Computed values

[DFT-PBE] copper(II) oxide (CuO) (P4_2/mmc): mean atomic volume = 11.2 A^3/atom; vs measured: CuO (C2/c): volume = 10.13 Å³/atom (diffraction)
[DFT-r2SCAN] LiCa2In (Cmcm): crystal density = 2.86 g/cc, energy above the convex hull of competing phases = 48 meV per atom, atomization energy per atom = 2.38 eV/atom, total DOS at the Fermi energy = 0.77 per eV per atom
[r2SCAN+rVV10] CuFeVO5 (C2/c): maximum local magnetic moment = 3.81 μB, net magnetization = 0.00 T, energy gain of the FM state over the most stable alternative spin configuration = -56 meV per magnetic atom
[r2SCAN+U] K2TiF5 (Pmmm): crystal density = 2.57 g/cc, energy above the convex hull of competing phases = 49 meV per atom
[DFT-r2SCAN] Li4Mg3O5 (R-3m): magnetic moment = 0.00 μB/atom
[DFT-r2SCAN] rutile-type manganese difluoride: r2SCAN saturation magnetization μ_0M_s = 0.00 T
[DFT-r2SCAN] Fe3As (Pm-3m): crystal density = 7.89 g/cc, atomization energy per atom = 4.27 eV/atom, total DOS at the Fermi energy = 0.388 per eV per atom
[DFT-r2SCAN] YZnGa (P6_3mc): crystal density = 6.21 g/cc, energy above the convex hull of competing phases = -44 meV per atom, atomization energy per atom = 3.49 eV/atom, total DOS at the Fermi energy = 0.12 per eV per atom
[r2SCAN+rVV10, harmonic] RbScF4 (Cmcm): r2SCAN wavenumber of the lowest Γ-point optical phonon (negative when imaginary) = 72 cm⁻¹, highest zone-centre mode frequency from r²SCAN, neglecting LO–TO splitting = 556 cm⁻¹, lowest r2SCAN vibrational frequency among modes that double the unit cell (negative for an imaginary mode) = -37 cm⁻¹, r2SCAN most negative phonon frequency (0 if no imaginary modes) = -37 cm⁻¹, maximum phonon energy ħω_max (r²SCAN) = 635 cm⁻¹
[r2SCAN+rVV10] Ca2ThS3 (P63/mmc): crystal density = 4.92 g/cc, atomization energy per atom = 5.63 eV/atom, total DOS at the Fermi energy = 0.048 per eV per atom
[DFT-r2SCAN] Na2SnF6 (P42/mnm): mean atomic volume = 14.2 A^3/atom
[r2SCAN+rVV10] cesium hexabromotungstate(IV) (Cs2WBr6) (Fm-3m): formation energy = -1.31 eV/atom; vs measured: formation enthalpy = -1132 kJ/mol (single crystal, 298 K)
[DFT-r2SCAN] Sr2Pd3Hg (R-3m): crystal density = 8.91 g/cc, energy above the convex hull of competing phases = 10 meV per atom, atomization energy per atom = 3.35 eV/atom, total DOS at the Fermi energy = 0.28 per eV per atom
[DFT-r2SCAN] KFe(CN)3 (R-3m): mean atomic volume = 15.2 A^3/atom
[DFT-PBE] Cs2HgS2 (I4/mmm): mean atomic volume = 44.7 A^3/atom
[DFT-r2SCAN] MgRh2Tl (P4/mmm): formation energy = -0.25 eV/atom
[DD-RSH-CAM with spin-orbit coupling] Ba2MgPoO6 (Fm-3m): theoretical VBM–CBM gap = 3.35 eV
[DFT-r2SCAN] Li4UZrN4 (P2/m): maximum local magnetic moment = 1.43 μB, net magnetization = 0.00 T, Fermi-level spin polarization magnitude = 0.0 %, energy gain of the FM state over the most stable alternative spin configuration = -3 meV per magnetic atom
[DFT-r2SCAN] LiYZn2Si2 (P-3m1): magnetic moment = 0.00 μB/atom
[DFT-HSE06] Rb2Hf2O5 (C2/m): theoretical minimum direct band gap = 5.13 eV, crystal density = 5.82 g/cc, energy above the convex hull of competing phases = 43 meV per atom
[DFT-HSE06] thallium hexafluoroantimonate (TlSbF6) (R-3): theoretical minimum direct band gap = 5.89 eV
[r2SCAN+rVV10] NaMo2O4 (C2/m): bulk modulus = 118 GPa
[DFT-r2SCAN] ZrSnO4 (P2/c): crystal density = 6.21 g/cc, energy above the convex hull of competing phases = 40 meV per atom, atomization energy per atom = 6.15 eV/atom
[r2SCAN+U] vanadyl arsenate (VO(AsO4)) (P4/n), element: Li: mean binding energy of lithium in the interstices = 3.60 eV/atom, average open-circuit voltage (OCV) for Li insertion = 3.60 V, volumetric strain ΔV/V_0 due to filling with Li = 10.0 %, moles of Li atoms taken up per mole of host formula units = 1, energy of the Li-filled structure relative to competing phases = 17 meV per atom